| Formula | Space group | System | Functional | Remark | Result | experimental value |
|---|---|---|---|---|---|---|
| Ir3Ni5 | Cmmm, No. 65 | neutral Ir monovacancy (next to 2 Ir and 10 Ni), 32-atom cell, Ni-rich | DFT-HSE06 | doubtful: it includes the strain energy of another functional's geometry | formation energy 2.21 eV | - |
| ordered Cu2Mo0.5W0.5Se4 | I-4m2, No. 119 | - | rev-vdW-DF2 | - | electron effective mass 0.98 m_e | - |
| Li2ZnSiS4 | I-4, No. 82 | (100) face, 5.5 Å film | HISS | doubtful: it includes the strain energy of another functional's geometry | surface energy 0.57 J/m2 | - |
| Co2Ni3Cu | P-3m1, No. 164 | (0001) face, 12.1 Å film | r²SCAN+rVV10 | - | work function 4.83 eV | - |
| V3W6Cr2 | C2/m | - | DFT-r2SCAN | - | lattice constant a 27.46 Å; lattice constant b 4.311 Å; lattice constant c 2.684 Å; density 14.24 g/cm³; mean distance to the nearest neighbour 2.574 Å; β of the conventional cell 93.71 ° | - |
| Lu2Cu2O5 | C2/m, No. 12 | - | DFT-PBEsol | - | volume 11.6 Å³/atom | Lu2Cu2O5 (Pna21): volume = 12.50 Å³/atom (diffraction) |
| Zr4BTe4 | C2/m, No. 12 | (010) face, 5.6 Å film | DFT-PBEsol | - | density of states within about 0.2 eV of the Fermi level 0.472 states/eV per atom | - |
| TiPdNiGa | F-43m | neutral Pd vacancy, 32-atom cell | DFT-r2SCAN | - | mean outward shift of the defect site's first shell of neighbours -0.126 Å; largest shift of a host atom 0.191 Å | - |
| Cs2SnBr4I2 | I4/mmm | (100) surface, 15.9 Å film | DFT-r2SCAN | - | ionization potential 6.57 eV | - |
| ordered Mo0.25W0.75Pt | Fmm2, No. 42 | - | EAM (force field) | - | volume 16.6 Å³/atom | - |
| La8Ga2Si | P-1, No. 2 | neutral La monovacancy (next to 1 Ga, 3 La and 2 Si), 33-atom cell | DFT-PBEsol | - | density of states within about 0.4 eV of the Fermi level 1.117 states/eV per atom | - |
| Ni3Ga7 | Im-3m | neutral Ni vacancy, 40-atom cell | r²SCAN+rVV10 | - | density of states within about 0.4 eV of the Fermi level 0.231 states/eV per atom | - |
| TaMoSe4 | Pmma, No. 51 | substitutional S impurity at the Se site (next to 2 Mo and 1 Ta), 1 in 16 | rVV10 | - | density of states within about 0.4 eV of the Fermi level 0.584 states/eV per atom | - |
| Be2SnGeP4 | I-4 | (100) surface, 13.2 Å film | DFT-r2SCAN | doubtful: the cells may differ in a second way, such as a distortion that only some of them made, so their differences needn't come from the stated change | surface energy 1.13 J/m2 | - |
| Mg5PdAl | P4/mmm, No. 123 | substitutional Sn impurity at the Mg site (14-fold site), 1 in 20 | SevenNet-l3i5 (machine-learned potential) | - | substitution energy 0.04 eV | - |
| Sr2PdZnAl6 | R-3, No. 148 | substitutional Pb impurity at the Al site, 1 in 24 | DFT (LDA) | - | density of states within about 0.4 eV of the Fermi level 0.330 states/eV per atom | - |
| Be3HgZn2Te6 | P3m1, No. 156 | substitutional Cl impurity at the Te site (next to 3 Be and 1 Zn), 1 in 18 | DFT-PBEsol | - | substitution energy 0.93 eV | - |
| ordered PbSe0.4Te0.6 | Fmmm, No. 69 | substitutional Au impurity at the Pb site (next to 5 Se and 1 Te), 1 in 15 | DFT (LDA) | - | theoretical widest gap near the Fermi level 0.461 eV; theoretical gap between filled and empty levels 0.000 eV | - |
| Rh3NiGa2 | P4/mmm | (110) surface, 8.4 Å film | DFT-HSE06 | - | magnetic moment 0.33 μB/atom | - |
| SrAu3Si2 | P-1 | Ga substituting for Si (6-fold site), 1 in 8 | DFT-r2SCAN | - | substitution energy -0.39 eV | - |
| InB4P5 | Cm, No. 8 | neutral P monovacancy (next to 3 B), 30-atom cell | DFT-r2SCAN | - | mean outward shift of the defect site's first shell of neighbours 0.206 Å; largest shift of a host atom 2.107 Å | - |
| Ba2SrAu6 | P6/mmm, No. 191 | (10-10) face, 7.1 Å film | WC | - | work function 2.89 eV | - |
| Al3BAs2P2 | Cm, No. 8 | - | PET-MAD-S 1.6 (machine-learned potential) | - | formation energy -0.43 eV/atom | - |
| CdZnSe2 | Pmn21 | (100) surface, 8.2 Å film | DFT-HSE06 | - | electron affinity 3.74 eV | - |
| Ba2CuO3 | Immm, No. 71 | (100) face, 7.5 Å film | DFT-HSE06 | doubtful: it includes the strain energy of another functional's geometry | surface energy 0.93 J/m2 | - |
| VS2 | Cmce | sheet, 4 layers | PBEsol+DMFT | - | largest lasting moment of a d shell in the paramagnet 0.476 μB; largest instantaneous moment of a d shell 1.806 μB; mass enhancement of the quasiparticles 1.469 | - |
| Cu2GeS2Se | Imm2 | (010) surface, 22.4 Å film | DFT-HSE06 | - | theoretical band gap 0.77 eV | - |
| NbVCrCo | I4/mmm, No. 139 | - | DFT (LDA) | - | density of states within about 0.4 eV of the Fermi level 1.175 states/eV per atom; largest spin moment on one atom 0.000 μB | - |
| Co4PtNi3 | R3m, No. 160 | (11-20) face, 6.3 Å film | DFT-r2SCAN | - | magnetic moment 1.30 μB/atom | - |
| CaGe2O5 | P-1, No. 2 | substitutional B impurity at the Ge site (site 1 of 3), 1 in 8 | DFT-r2SCAN | - | lattice constant a 5.673 Å; lattice constant b 5.389 Å; lattice constant c 6.623 Å; change in volume per atom -1.645 % | - |
| Ta5Nb2Ni6 | - | thin (10-11)-oriented layer, about 8 Å thick (on the ordered crystal's own axes), with Mo for the outermost Nb | DFT-HSE06 | - | work function 4.49 eV | - |
| V2MoPd | P4/mmm, No. 123 | - | DFT-PBEsol | - | density of states within about 0.2 eV of the Fermi level 1.133 states/eV per atom; mean Fermi velocity 2.867 10⁵ m/s; shear modulus (Hill average) 72.81 GPa; Young's modulus (Hill average) 196.7 GPa; elastic constant C11 328.5 GPa; elastic constant C12 182.1 GPa | - |